Simulation summary

We ran rev-vdW-DF2 on the reaction Ti(CH3CH(CH3)O)* + H* → Ti* + CH3CH(CH3)OH* on Al-terminated γ-TiAl(110) (remark: this method puts whole depositions too far uphill) and found that its reaction energy (each species adsorbed separately) is 1.87 eV.
We ran scalar-relativistic r2SCAN on the isolated neutral Au–Tl diatomic system (lowest electronic state found, relative to the separated-atom limit) (remark: not checked against measurements) and found that its interaction energy (1 Å apart) is 391.4 eV and its interaction energy (1.1 Å apart) is 252.0 eV.
When the v_Si–O_N complex in beta-Si3N4 (net charge -3, on the nitrogen lattice site with 3 N–Si bonds of 1.73 Å) is calculated with r²SCAN (remark: such values missed their lab check; the frozen core may make Si's shifts 10 to 20% too large), the initial-state Si 2p binding-energy shift from the perfect crystal (one atom 2.2 Å from the defect's centre, the lower in value of 2 sorts there) is -1.07 eV, the initial-state Si 2p binding-energy shift from the perfect crystal (one atom 2.2 Å from the defect's centre, the higher in value of 2 sorts there) is -1.01 eV, the initial-state Si 2p binding-energy shift from the perfect crystal (mean over 2 atoms 3.0 Å from the defect's centre) is -2.40 eV, the initial-state Si 2p binding-energy shift from the perfect crystal (one atom 3.4 Å from the defect's centre) is -2.29 eV and the initial-state Si 2p binding-energy shift from the perfect crystal (mean over 2 atoms 3.7 Å from the defect's centre) is -2.35 eV.
We ran CCSD(T)//ωB97X-D3(BJ) on the reaction AsClBr(g) + e⁻ → AsCl⁺(g) + Br(g) + 2e⁻ (remark: not checked against measurements) and found that its thermochemical threshold energy at 0 K is 11.46 eV.
We ran CCSD(T)//ωB97X-D3(BJ) on the CCl2⁺ + CCl2 + 2e⁻ channel in electron ionization of gaseous C2Cl4 (parent molecule: tetrachloroethylene) and found that its thermochemical threshold energy at 0 K is 14.08 eV.
We ran r²SCAN on GaAs in F-43m (under a constant hydrostatic pressure of 4 GPa) and found that its lattice constant a is 5.577 Å. Experimentally, GaAs (zincblende, F-43m) at ambient pressure has a = 5.65 Å (298 K).
We ran optB88-vdW//rev-vdW-DF2 on hexagonal Laves phase Al2Zr and found that its formation energy is -0.5 eV per atom. Experiment gives Al2Zr (P63/mmc) a formation enthalpy of -0.584 eV per atom (give or take 0.023, at 298 K, by solution calorimetry).
When aniline adsorbed on bare tungsten(110) (in-plane cell area 1.13 nm²) is calculated with r2SCAN+rVV10, the shortest distance from the molecule's C to the surface's W is 2.19 Å, the shortest distance from the molecule's N to the surface's W is 2.28 Å, the elongation of the molecule's most stretched C-C bond on adsorption is 6 % and the net Bader charge of the adsorbed molecule is -1.12 e.
We ran CCSD(T)//ωB97X-D3(BJ) on O atom elimination from WOF2 upon gas-phase electron capture to leave the WF2⁻ anion (remark: not checked against measurements; a ground state's spin is unsure) and found that its thermochemical threshold energy at 0 K is 6.45 eV.
We ran ωB97M-V/SMD//B3LYP-D4 on Si–Ge oxidation by H2O2(aq) in SiGe modeled as the Si(GeH3)2(OH)-GeH3 cluster (3 more waters included explicitly, 1 mol dm⁻³ etchant, oxidation proceeds stepwise) (remark: this method missed its lab check) and found that its electronic energy of the reactant complex relative to the separated reactants is -37.7 kJ/mol, its electronic energy of the first transition state relative to the separated reactants (Si-O forms and H transfer) is 20.8 kJ/mol, its electronic energy of the first intermediate relative to the separated reactants (adduct) is 18.7 kJ/mol, its electronic energy of the second transition state relative to the separated reactants (H transfer) is 34.2 kJ/mol, its electronic energy of the second intermediate relative to the separated reactants (adduct) is 16.4 kJ/mol and its electronic energy of the third transition state relative to the separated reactants (Ge-O forms, Si-Ge breaks, O-O breaks and 3 H transfers) is 38.7 kJ/mol.
We ran r2SCAN+rVV10 on the reaction BH3(g) → BH2* + H* (dissociative adsorption) at the two atoms of one dimer (bare Si and bare Si) on clean (001)-oriented Si0.75Ge0.25 surface with a 2×1 surface unit cell (in-plane supercell area 2.41 nm²) (remark: not checked against measurements; one random arrangement of the alloy) and found that its adsorption energy before reaction (negative if bound) is -2.18 eV and its reaction energy (from the separated reactants to the product) is -2.11 eV.
We ran LAK on r2SCAN geometries on an O atom (bonded to 4 In; 3.58 Å from the defect) at an O vacancy holding one H (charge -1; as H on metal; the missing O was bonded to 2 In, 1 Ga and 1 Zn; nearest metals Zn at 1.8 Å, In at 1.8 Å, Zn at 2.5 Å, In at 2.7 Å and In at 3.5 Å) in a-In–Ga–Zn–O with cation ratio In:Ga:Zn = 4:1:1 (remark: such values missed their lab check; a learned potential made the glass; it may ionize in a larger cell; metals trap two of the electrons, and in HSE06 such forms are almost never as stable as charge +1) and found that its quadrupole coupling C_Q of ¹⁷O is 2.13 MHz.